Simulation summary

crystal, symmetry, system, method, remark, result, experiment
InTi2Li, "I4/mmm, no. 139", -, DFT-r2SCAN, -, formation energy -0.06 eV atom⁻¹, -
BiPbCsF6, "P3m1, no. 156", -, PBE0, -, calculated band gap 6.14 eV, -
Cu2Li4Na3Cl11, "P-1, no. 2", -, DFT-r2SCAN, the magnetic order is undecided, largest site-resolved magnetic moment 0.58 Bohr magnetons; magnetization 0.05 T; E(lowest non-FM order) − E(FM) 0.0 meV per magnetic atom, -
CdHgP4N8, "P-4, no. 81", -, DFT-r2SCAN, -, incompressibility 169 GPa, -
BaLaAlO4, P4/mmm, -, DFT-r2SCAN, -, V/N 13.7 Å^3/atom, -
Na2CuZr2S5, R3m, -, r2SCAN+rVV10, -, V/N 20.1 Å^3/atom, -
γ-dinickel orthosilicate, -, -, r2SCAN+U+rVV10, -, largest site-resolved magnetic moment 1.70 Bohr magnetons; magnetization 0.00 T; E(lowest non-FM order) − E(FM) -2 meV per magnetic atom, "Ni2SiO4 (Pnma): ordered moment 2.03 μB (for Ni, 2 K, neutron powder diffraction)"
HfRb2O2F2, "I4/mmm, no. 139", -, DFT-HSE06, -, magnetic moment per atom 0.00 Bohr magnetons per atom, -
CsLi3(N3)4, P-4, -, DFT-r2SCAN, -, magnetic moment per atom 0.00 Bohr magnetons per atom, -
Hf3Ni3Sb4, I-43d, -, DFT-HSE06, -, calculated band gap 0.78 eV, -
NiAg2Cl6, "C2/m, no. 12", -, r2SCAN+rVV10, -, largest site-resolved magnetic moment 1.60 Bohr magnetons; magnetization 0.00 T; E(lowest non-FM order) − E(FM) -10 meV per magnetic atom, -
NiAs-type BaO, P63/mmc, -, "PBEsol, harmonic", -, "PBEsol frequency of the lowest zone-center optical mode (imaginary given as negative) 81 cm⁻¹; PBEsol maximum zone-center phonon frequency without the nonanalytic term 427 cm⁻¹; PBEsol frequency of the softest cell-doubling mode (negative values denote imaginary modes) 49 cm⁻¹; most negative phonon frequency (PBEsol, 0 if no imaginary modes) 0 cm⁻¹; maximum lattice vibrational frequency at the PBEsol level 427 cm⁻¹; average phonon wavenumber in GGA-PBEsol 174 cm⁻¹", BaO (Fm-3m): highest zone-centre phonon 146 cm⁻¹ (infrared TO mode)
NiGa2, Fm-3m, -, DFT-r2SCAN, -, magnetic moment per atom 0.00 Bohr magnetons per atom, -
MgK2SiS4, "I-42m, no. 121", -, DD-r2SCANH, -, calculated band gap 6.02 eV, -
Zn5Ni3Co2, "Cmmm, no. 65", "double counting: fixed, kelvin: 600", PBEsol+DMFT at 600 K with a fixed double counting, -, "magnetic-ion character at the poorer band edge in DMFT, set to 0 if gapless or if a wide band determines the gap 0.0 %", -
Pd6GeSiP, "P-6, no. 174", -, DFT-r2SCAN, -, formation energy -0.58 eV atom⁻¹, -
Cs2TeI6, Fm-3m, -, "r2SCAN+rVV10, harmonic", -, "min. optical phonon freq. at Γ (DFT-r2SCAN, neg. if imag.) 16 cm⁻¹; ω_max(Γ) (r2SCAN, no LO-TO splitting) 160 cm⁻¹; min. cell-doubling phonon freq. (r2SCAN, imaginary as negative) 17 cm⁻¹; r²SCAN minimum phonon frequency (negative if imaginary, otherwise set to 0) 0 cm⁻¹; highest lattice vibrational frequency from the r2SCAN meta-GGA 180 cm⁻¹; ⟨ωph⟩ (r2SCAN) 66 cm⁻¹", -
PtPdF6, "P-31c, no. 163", -, DFT-PBE, -, formation energy -1.28 eV atom⁻¹, -
TaTi3C2N2, "R-3m, no. 166", -, DFT-r2SCAN, -, V/N 10.1 Å^3/atom, -
VSnF6, "R-3, no. 148", -, r2SCAN+U, -, V/N 15.1 Å^3/atom, -
Mg(SO3F)2·2H2O, "P-1, no. 2", -, r2SCAN+rVV10, -, density 2.36 g/cm³; decomposition energy ΔEd (compound minus competing phases) 24 meV/atom; cohesive energy 4.14 eV atom⁻¹, -
CuCaAs, "P6_3/mmc, no. 194", -, DFT-r2SCAN, -, density 4.98 g/cm³; cohesive energy 3.90 eV atom⁻¹, -
ZrTl4S4, "Cc, no. 9", -, DFT-PBE, -, V/N 32.6 Å^3/atom, "ZrTl4S4 (P-1): volume 26.31 Å³/atom (296 K, diffraction)"
Fe4Ba4O9F2, "P2, no. 3", -, DFT-r2SCAN, -, calculated band gap 1.72 eV, -